## TaCl4 (C2/m, #12)
B3LYP results
E_form: -1.49 eV per atom
observed: formation enthalpy -1.461 eV/atom (monoclinic, 298 K)

## Ba2GdInSe5 (Cmc2_1, #36)
HSE06+D3 results
theoretical direct gap Eg^dir: 2.03 eV
observed: band gap 2.24 eV (diffuse reflectance)

## LaB4 (P4/mbm, #127)
AM05 results
E_form: -0.58 eV per atom

## distorted rutile MoO2
GGA-PBEsol results
Mo spin moment: 0.00 μB

## Be3Mn4Si3O12S (P-43n)
r²SCAN+rVV10 results
a: 8.237 Å
observed: a = 8.236 Å (diffraction)

## monoclinic NdPO4
revPBE+D3 results
isotropic shear modulus: 58.1 GPa
orientation-averaged Young's modulus: 150 GPa
orientation-averaged Poisson's ratio: 0.286
C11: 248 GPa
C12: 65.9 GPa
C13: 70.2 GPa
observed: shear modulus 63 GPa (polycrystal), Young's modulus 164 GPa (polycrystal)

## zircon-type EuVO4
vdW-DF2 results
theoretical band-gap energy: 0.00 eV

## orthorhombic Al2W3O12
MS2 results
E_form: -2.41 eV per atom

## AlBr3 (P2_1/c, #14)
SCAN results
E_form: -1.23 eV per atom
observed: formation enthalpy -125.8 kcal/mol, or -1.364 eV/atom (298 K)

## Li2In2GeS6 (Cc, #9), at the r2SCAN geometry
r²SCANh results
theoretical band-gap energy: 3.11 eV
observed: band gap 3.45 eV (powder)

## monoclinic Nd2Ti2O7 (P2_1, #4)
revPBE+D3 results
high-frequency dielectric constant ε∞: 5.48

## Pb5S2I6 (C2/m, #12), geometry optimized at the r²SCAN+rVV10 level
PBE0 results
theoretical band-gap energy: 3.10 eV
observed: optical gap 2.0 eV (approximate value, reflection spectra)

## Cs2HfF6 (P-3m1, #164)
B3LYP results
remark: without LO-TO splitting
highest Γ-point phonon frequency: 570 cm^-1

## HoPO4 (I4_1/amd, #141)
HSEsol results
C33: 408 GPa
C44: 82.6 GPa
C66: 19.7 GPa

## pyrite-type OsS2
B3LYP results
theoretical direct gap Eg^dir: 1.88 eV

## chalcopyrite CuGaSe2 (I-42d, #122)
B3LYP results
θD: 281 K
observed: Debye temperature 280 K (chalcopyrite)

## dwornikite (NiSO4·H2O)
GGA-PBE results
remark: in its own antiferromagnetic order
net magnetic moment μ: 0.00 μ_B/atom

## cementite (Fe3C) (Pnma, #62)
OFR2 results
volume per atom: 9.3 Å3/atom
observed: volume 9.68 Å³/atom (220 K, diffraction)

## cotunnite-type CaH2 (Pnma)
BLYP results
volume per atom: 12.2 Å3/atom
observed: volume 12.23 Å³/atom (293 K, diffraction)

## alpha′-NaV2O5
r²SCAN+D3, with PBEsol+U's ε∞ results
static k value: 13.4
observed: static permittivity 7.5 (single crystal, along c, far-infrared interference fringes at 1.2 THz)

## rock-salt RbI
PBE+D3 results
E_form: -1.53 eV per atom
observed: formation enthalpy -80.6 kcal/mol (single crystal, 298 K)

## tetragonal γ-LiAlO2
SCAN results
longitudinal sound velocity: 8.16 km s⁻¹
transverse sound speed cT: 4.54 km s⁻¹
θD: 687 K
observed: LiAlO2 (phase not stated): Debye temperature 676 K (calorimetric, low-temperature heat capacity)

## Ti2SnC MAX phase (P63/mmc)
rev-vdW-DF2 results
E_form: -0.79 eV per atom

## TiS3 (P2_1/m, #11)
rVV10 results
volume per atom: 19.1 Å3/atom
observed: volume 18.12 Å³/atom (293 K, diffraction)